{"formula": "ordered Sn0.5Si0.5O2", "sg": "Cmmm", "case": "under an applied pressure of 8 GPa", "xc": "r2SCAN+rVV10", "average volume per atom [A^3/atom]": 10}
{"formula": "ordered Si0.625Ge0.375", "sg": "P-43m", "case": "under an applied pressure of 2 GPa", "xc": "Tersoff (force field)", "average volume per atom [A^3/atom]": 21}
{"formula": "ordered W0.75Mo0.25", "sg": "R-3m", "xc": "r2SCAN", "average volume per atom [A^3/atom]": 16}
{"formula": "BaSrTi2O6", "sg": "P4/mmm", "case": "-0.5% biaxial strain in the (110) plane", "xc": "PBEsol", "average volume per atom [A^3/atom]": 12}
{"formula": "ordered AlSe0.5S0.5", "sg": "P-6m2", "xc": "r2SCAN+rVV10", "average volume per atom [A^3/atom]": 23}
{"formula": "ordered Cd0.5Zn0.5O", "sg": "P-4m2", "xc": "LDA", "average volume per atom [A^3/atom]": 13}
{"formula": "InBSb2", "sg": "P3m1", "xc": "LDA", "average volume per atom [A^3/atom]": 24}
{"formula": "ordered W0.5Mo0.5Sb", "sg": "P-6m2", "xc": "MACE-MPA-0 (machine-learned potential)", "average volume per atom [A^3/atom]": 20}
{"formula": "cubic TiCaO3", "case": "-1% equibiaxial strain in (001)", "xc": "rigid-ion Morse (force field)", "average volume per atom [A^3/atom]": 11, "experimental value": "unstrained TiCaO3 (Pnma): volume = 11.18 Å³/atom (diffraction)"}
{"formula": "NiSi", "sg": "P4/mmm", "xc": "PBEsol", "average volume per atom [A^3/atom]": 11, "experimental value": "NiSi (Pnma): volume = 12.15 Å³/atom (diffraction)"}
{"formula": "WAgO3", "sg": "Pm-3m", "xc": "PBE", "average volume per atom [A^3/atom]": 12}
{"formula": "Al3YN4", "sg": "P3m1", "xc": "PET-MAD-S 1.6 (machine-learned potential)", "average volume per atom [A^3/atom]": 12}
{"formula": "Sn2PbC3", "sg": "P3m1", "xc": "r2SCAN", "average volume per atom [A^3/atom]": 17}
{"formula": "monoclinic TiO", "sg": "C2/m", "xc": "SCAN", "average volume per atom [A^3/atom]": 11, "experimental value": "volume = 10.80 Å³/atom (diffraction)"}
{"formula": "ordered Hg0.5Zn0.5S0.75Se0.25", "sg": "P3m1", "case": "+1.2% equibiaxial strain in (11-20)", "xc": "PET-OMat-S (machine-learned potential)", "average volume per atom [A^3/atom]": 25}
{"formula": "ordered Ba2NCl0.2Br0.8", "sg": "R-3m", "xc": "PET-OMAD-S (machine-learned potential)", "average volume per atom [A^3/atom]": 28}